Computed values

1. tetragonal osmium dioxide (P42/mnm): PBE electronic density of states near the Fermi level (within about 0.2 eV) 0.463 states/eV per atom
2. trigonal C2SiZr (P3m1): PBEsol heat of formation -0.01 eV atom⁻¹
3. hexagonal HSeY (P-6m2), +2.4% uniaxial strain along [11-20], other dimensions held: PBEsol theoretical band gap 1.24 eV
4. hexagonal close-packed osmium: revTPSS theoretical band gap 0.00 eV; vs measured: band gap = 0 eV (a metal, no gap)
5. cubic ordered AlSb0.75P0.25 (P-43m): PBEsol orientation-averaged phonon thermal conductivity at room temperature 27.01 W m⁻¹ K⁻¹, Tr(κL)/3 at room temperature with zero isotopic mass variance 27.75 W m⁻¹ K⁻¹
6. tetragonal Al3Cu2Ni (P4/mmm): PET-OMAD-S (machine-learned potential) (remark: without LO-TO splitting) highest optical phonon frequency at Γ 346 1/cm
7. Ti (P6/mmm): MEAM (force field) cell volume per atom 17.7 A^3/atom; vs measured: Ti (P63/mmc): volume = 17.66 Å³/atom (diffraction)
8. tetragonal Al2As2InN (I-4m2): PET-OMat-S+D3(BJ) (machine-learned potential) Voigt–Reuss–Hill shear modulus 34.44 GPa, Young's modulus (Voigt–Reuss–Hill average) 91.21 GPa, C11 149.5 GPa, C12 60.15 GPa, C13 70.65 GPa, C33 93.69 GPa
9. hexagonal WC (P-6m2), -1.2% uniaxial strain along [0001]: PBEsol resistivity ρ at 300 K 10.5 uOhm cm; vs measured: unstrained WC (P-6m2): resistivity = 19 μΩ cm
10. bcc tantalum, at 16 GPa: r²SCAN electronic density of states near the Fermi level (within about 0.2 eV) 1.173 states/eV per atom, mean carrier speed at the Fermi energy 6.673 10⁵ m/s
11. cubic K3Sb (Fm-3m): r²SCAN volumetric mass density 2.626 g/cc, mean nearest-neighbour distance 3.662 Å, lattice parameter a 8.456 Å, average of the 8 shortest interatomic distances from the K site 3.662 Å; vs measured: density = 2.59 g/cm³ (cubic, X-ray density), a = 8.5 Å (cubic DO3)
12. rhombohedral C2TiV (R-3m): LDA theoretical band gap 0.00 eV
13. hexagonal molybdenum phosphide (P-6m2): PBEsol θD from elastic constants 604.0 K; vs measured: Debye temperature = 573 K (hexagonal WC-type, single crystal, calorimetric, specific heat)
14. CaB6 (Pm-3m): PBEsol (remark: without LO-TO splitting) highest optical phonon frequency at Γ 1302 1/cm; vs measured: highest zone-centre phonon = 1291 cm⁻¹ (13 K, Raman scattering)
15. tetragonal GeSi4Sn (I-4m2), +3% biaxial strain in the (001) plane: GFN1-xTB (tight binding) cell volume per atom 24.3 A^3/atom
16. B2 CuPd: r²SCAN cell volume per atom 13.2 A^3/atom; vs measured: volume = 13.34 Å³/atom (diffraction)